At the WC level, Au₉InSn₂ (P2) (biaxial ε∥ = +2.4%, (001) plane) shows a density of states within about 0.4 eV of the Fermi level of 0.324 states/eV per atom.

At the revPBE+D3(BJ) level, NaP₂BiSe₆ (P2₁) (biaxial ε∥ = +1%, (001) plane) shows a mean electron effective mass of 1.13 m_e.

According to PBE, RhCo2Ni (Pmm2) has a lattice constant a of 2.596 Å, a lattice constant b of 4.135 Å, a lattice constant c of 4.424 Å, a density of 9.774 g/cm³, a mean distance to the nearest neighbour of 2.518 Å and a shortest distance from Co to its first shell of neighbours of 2.495 Å.

According to r2SCAN, palmierite-type Sr₃V₂O₈ (under uniaxial strain of +1.2% in the [0001] direction) has a mean electron effective mass of 2.20 m_e.

At the MACE-MPA-0+D3(BJ) (machine-learned potential) level, ordered SnGe₁.₅Si₀.₅N₄ (C2) (biaxial ε∥ = +1.2%, (001) plane) shows an energy relative to the unstrained cell of 3.563 meV/atom and a mean in-plane stress, positive in tension of 3.779 GPa.

At the HSE06@PBE level, ordered K₀.₂₅Cs₀.₇₅Br₀.₂₅I₀.₂₅Cl₀.₅ (P4/mmm) (applied [001]–[100] shear of +4.5%) shows a calculated band gap of 5.1 eV.

At the PBE+D3(BJ) level, NbW₃Se₄Te₄ (Pm) shows a shortest distance from Te to its first shell of neighbours of 2.724 Å and a longest distance from Te to its first shell of neighbours of 2.757 Å.

According to GW (G0W0 from PBE), cubic NaNbO₃ has a calculated smallest direct gap of 3.471 eV. In experiments on NaNbO3 (Pbcm), the smallest direct gap is 4.45 eV (295 K, spectroscopic ellipsometry).